Computed values

At the DFT (r2SCAN) level, RhPt2Zn (P4/mmm) shows an ε2^inter(0.5 eV) of 78, an ε2^inter(0.75 eV) of 49, an ε2^inter(1 eV) of 54, an ε2^inter(1.25 eV) of 52, an ε2^inter(1.5 eV) of 38 and an ε2^inter(2 eV) of 18.
According to DFT (r2SCAN), Zr₄GeSb₇ (Pm, No. 6) has a stiffness coefficient c46 of -2.9 GPa.
According to DFT (r2SCAN), SrAg₄As₂ (R-3m, No. 166) has an ε2^inter(0.5 eV) of 9.3, an ε2^inter(0.75 eV) of 7.6, an ε2^inter(1 eV) of 5.3, an ε2^inter(1.25 eV) of 5.6, an ε2^inter(1.5 eV) of 8.5 and an ε2^inter(2 eV) of 21.
According to r²SCAN+rVV10, Cs₂CuMnSe₄ (Fddd, No. 70) has a shortest Mn–Se bond length of 2.28 angstrom, a shortest Cu–Se bond length of 2.39 angstrom and a shortest Cs–Se bond length of 3.59 angstrom.
According to DFT (r2SCAN), LaTaN₂S (P4mm, No. 99) has a mean atoms-in-molecules (AIM) charge on La of 1.93 e, a mean atoms-in-molecules (AIM) charge on Ta of 2.51 e, a mean atoms-in-molecules (AIM) charge on N of -1.61 e and a mean atoms-in-molecules (AIM) charge on S of -1.23 e.
According to DFT (r2SCAN), PdAgGa3 (C2/m) has an ε1 at 633 nm of -15 and an imaginary relative permittivity (2nk) at 633 nm of 26.
According to DFT (r2SCAN), Zr₃Mn₂Cu (P4/mmm, No. 123) has a bulk modulus B0 of 92 GPa.
According to GW (G0W0@r²SCAN), cristobalite-type boron arsenate has a calculated band gap Eg of 8.30 eV.
According to r²SCAN+U, Sr5Ca3Mn3Ti5O24 (P1) has an effective hole mass along a direction tilted 2° from the normal to the b–c plane of 1.7 m₀, a hole effective mass at 2° from the b axis of 2.5 m₀ and a c-axis hole effective mass of 5.0 m₀.
According to r²SCAN+rVV10, C26H26BrN3O3 (P1) has a shortest H–N bond length of 1.01 angstrom, a shortest C–H bond length of 1.08 angstrom, a shortest C–N bond length of 1.16 angstrom, a shortest C–O bond length of 1.22 angstrom, a C–C nearest-neighbor distance of 1.37 angstrom and a shortest C–Br bond length of 1.90 angstrom.
According to DFT (r2SCAN), Ag₂PbCdF₆ (P2₁/c, No. 14) has a mean atoms-in-molecules (AIM) charge on Ag of 0.77 e, a mean atoms-in-molecules (AIM) charge on Pb of 1.61 e, a mean atoms-in-molecules (AIM) charge on Cd of 1.49 e and a mean atoms-in-molecules (AIM) charge on F of -0.77 e.
According to r²SCAN+rVV10 shifted to the HSE06 gap, C14H12N2O8 (P-1) has a long-wavelength limit of the optical refractive index n∞ of 1.77, an electronic part of the relative permittivity (εel) of 3.14, a refractive index at a wavelength of 589 nm of 1.82, an optical birefringence (λ → ∞) of 0.491, a birefringence at a wavelength of 589 nm of 0.541 and a V-number of 22.
At the hybrid DFT (HSE06) level, Rb₃Er₃PaS₈ (R-3m, No. 166) (remark: 4f levels left out) shows a calculated Eg (direct) of 1.87 eV.
According to r²SCAN+rVV10, Sr₄AlBi₄ (P4₂/nmc, No. 137) has a DOS at EF with SOC of 0.37 per eV per atom.
At the DFT (r2SCAN) level, LaInGaSn (Pmmm) shows a stiffness coefficient c44 of 38.3 GPa, a stiffness coefficient c55 of 32.7 GPa and a stiffness coefficient c66 of 34.6 GPa.
At the r²SCAN+rVV10 level, LaAmCl₆ (P-6, No. 174) shows an electron density-of-states effective mass of 16 m₀, an effective DOS Nc (T = 300 K) of 1.7e+21 cm⁻³, a splitting between the lowest CB and the next like-spin CB of 3.10 eV, a separation between Ec↑ and Ec↓ of 2.60 eV, a hole effective mass mp* of 6.0 m₀ and a hole density-of-states effective mass of 3.4 m₀.
According to r²SCAN+rVV10, K2NiF4-type Ba₂ZrS₄ has a hydrostatic pressure coefficient of the energy gap of -21.4 meV/GPa, a calculated band-gap deformation potential dE_g/d ln V of 1.34 eV, a calculated change in the smallest direct energy gap per unit volumetric strain of 2.43 eV and a bulk modulus of 62.5 GPa.
At the DFT (r2SCAN) level, CaAgAl₃ (Cmcm, No. 63) shows a Ca 3d partial density of states at the Fermi level per eV per Ca atom of 0.32, an Ag 4d partial density of states at the Fermi level per eV per Ag atom of 0.046 and an Al 3p partial density of states at the Fermi level per eV per Al atom of 0.35.
At the DFT (r2SCAN) level, Sc₂MgPt₉ (P4/mmm, No. 123) shows an ε1 at 633 nm of 12 and an imaginary relative permittivity (2nk) at 633 nm of 26.
According to DFT (r2SCAN), NaLaEuF₆ (P3, No. 143) has a c-axis electron effective mass of 23 m₀.
At the DFT (r2SCAN) level, Pb₂EuAl₃O₈ (Pn-3m, No. 224) shows a mean atoms-in-molecules (AIM) charge on Pb of 1.35 e, a mean atoms-in-molecules (AIM) charge on Eu of 2.12 e, a mean atoms-in-molecules (AIM) charge on Al of 2.57 e and a mean atoms-in-molecules (AIM) charge on O of -1.57 e.
At the DFT (r2SCAN) level, Mg₆Rh₅Cu (Immm, No. 71) shows a mean atoms-in-molecules (AIM) charge on Mg of 1.58 e, a mean atoms-in-molecules (AIM) charge on Rh of -1.72 e and a mean atoms-in-molecules (AIM) charge on Cu of -0.87 e.
At the r²SCAN+U shifted to the HSE06 gap level, Cs₆Cr₂O₇ (P2₁/c, No. 14) shows a long-wavelength limit of the optical refractive index n∞ of 1.80, an electronic part of the relative permittivity (εel) of 3.24, a refractive index at a wavelength of 589 nm of 1.84, an optical birefringence (λ → ∞) of 0.025, a birefringence at a wavelength of 589 nm of 0.027 and a V-number of 25.
According to DFT (r2SCAN), RbK(OH)2 (I4/m) has a m* of holes parallel to the (001) plane of 11 m₀ and a c-axis hole effective mass of 19 m₀.
According to DFT (r2SCAN), β-ZrPt has a V/N of 18.7 Å³ per atom. In the lab, it shows a volume of 18.13 Å³/atom (diffraction).
At the r²SCAN+rVV10 level, AuTeI3 (P1) shows an average Bader volume of Au of 28.8 Å^3, an average Bader volume of Te of 30.1 Å^3 and an average Bader volume of I of 43.6 Å^3.
At the DFT (r2SCAN) level, MgNiSn₃ (Cmmm, No. 65) shows a Ni 3d electron count per atom (filled states) of 9.0, an EF-referenced center of mass of the occupied Ni 3d partial DOS of -2.21 eV, a Sn 5s electron count per atom (filled states) of 1.5, an EF-referenced center of mass of the occupied Sn 5s partial DOS of -7.71 eV, a Sn 5p electron count per atom (filled states) of 2.9 and an EF-referenced center of mass of the occupied Sn 5p partial DOS of -3.38 eV.
At the DFT (r2SCAN) level, NbVAs (Pnma, No. 62) shows a Nb 4d partial density of states at the Fermi level per eV per Nb atom of 0.75, a V 3d partial density of states at the Fermi level per eV per V atom of 1.00, an As 4s partial density of states at the Fermi level per eV per As atom of 0.012 and an As 4p partial density of states at the Fermi level per eV per As atom of 0.076.
At the DFT (r2SCAN) level, Ag₆Ga₅Al (C2/m, No. 12) shows an ε2^inter(3 eV) of 7.9 and an ε2^inter(5 eV) of 4.7.
At the r²SCAN+rVV10 level, C₅H₉O₄PS (Pna2₁, No. 33) shows a C 2p electron count per atom (filled states) of 2.7, a carbon 2p band centre (filled states only, valence band top at zero) of -5.04 eV, a H 1s electron count per atom (filled states) of 0.7, a hydrogen 1s band centre (filled states only, valence band top at zero) of -5.11 eV, a P 3p electron count per atom (filled states) of 1.4 and a phosphorus 3p band centre (filled states only, valence band top at zero) of -5.78 eV.
At the DFT (r2SCAN) level, indium niobate (Pnc2, No. 30) shows a conduction-band effective mass of 3.10 m₀.
According to r²SCAN+rVV10 shifted to the HSE06 gap, Rb₂CaCdSb₂ (Ibam, No. 72) has a calculated absorption edge offset above Eg of 0.24 eV, a direct absorption edge (α = 10 μm⁻¹) of 2.30 eV, an absorption coefficient at 589 nm from direct transitions of 2.8 per μm and an ideal solar cell efficiency for a 0.5 μm thick absorber with direct absorption only of 20.3 %.